Calculated properties

Compound; Space group; Case; Functional; Calculated energy band gap [eV]; experiment
wurtzite AlN; P63mc; -2.4% biaxial strain in the (0001) plane; AM05; 4.6; unstrained AlN (P63mc): band gap = 5.9 eV
BaZn2Ga2; P4/nmm; -; PW91; 0.0; -
SrInAs; P3m1; -; r2SCAN; 0.6; -
TaW5CN5; P3m1; with the lattice vectors of TaNb5CN5; PBE; 0.0; -
Cu2GaScO4; P-3m1; with the lattice vectors of Cu2GaAlO4; SCAN; 1.8; -
ordered In0.5Ga0.5S; -; nanosheet; PBE; 1.7; -
HfTi2Se6; -; nanosheet, uniaxial strain ε_yy = +1.2%, y in-plane and ⊥ shortest lattice vector; PBEsol; 0.0; -
ordered W0.25Mo0.75Se2; P-6m2; shear strain of +3% between the [0001] and [11-20] directions; r²SCAN+D3(BJ); 1.0; -
ordered NaTa0.5Nb0.5O3; R3; -; PBE0@PBE; 5.2; -
boron monophosphide; -; nanosheet; PBEsol; 0.9; -
ordered Hf0.5Ti0.5Sn0.5Si0.5O4; I-4m2; P = 4 GPa; HSE06; 4.4; -
ordered W0.5Mo0.5S1.5Se0.5; P3m1; +0.8% isotropic strain within the (0001) plane; HSE06@PBE; 0.8; -
TeMoO6; I4/m; -; HSE06; 1.9; -
vacancy-ordered double perovskite cesium hexaiodotellurate; -; uniaxially strained by -1% along [111]; PBEsol; 1.1; unstrained Cs2TeI6 (Fm-3m): optical gap = 1.59 eV (UV-vis reflectance)
kyawthuite (BiSbO4); C2/c; +2.4% shear strain between [010] and [001]; HSE06@PBE; 4.1; -
cubic trisilicon tetranitride; -; -2.4% isotropic strain within the (001) plane; HSE06@PBE; 4.6; unstrained Si3N4 (Fd-3m): band gap = 4.85 eV (powder, soft X-ray emission and absorption)
Sr3AsBi; Pm-3m; P = 3 GPa; HSE06; 0.4; -
strontium zirconium oxide; P4mm; P = 5 GPa; GW (G0W0@LDA); 5.4; -
sodium niobium oxide; Amm2; uniaxially strained by -1% along [010]; HSE06@PBE; 3.9; NaNbO3 (Pbcm): optical gap = 3.5 eV (at an unstated temperature, by electron energy-loss spectroscopy, on a polycrystal)
arsenic(III) selenide; -; nanosheet, uniaxial strain ε_xx = -2.4%, x ∥ shortest lattice vector; GLLB-SC; 1.5; -
Nb2MoReS8; Pmm2; uniaxially strained by +0.8% along [100]; PBE+D3(BJ); 0.0; -
InGa2N3; C2221; -; HSE06@PBE; 1.9; -
orthorhombic tridymite (silicon dioxide); C2221; under biaxial strain of +2% in the (001) plane, other dimensions fixed; PBE; 5.4; unstrained SiO2 (quartz, P3121): band gap = 9.0 eV (approximate)
MgLaTl; P-62m; -0.8% uniaxial strain along [11-20]; PBEsol; 0.0; -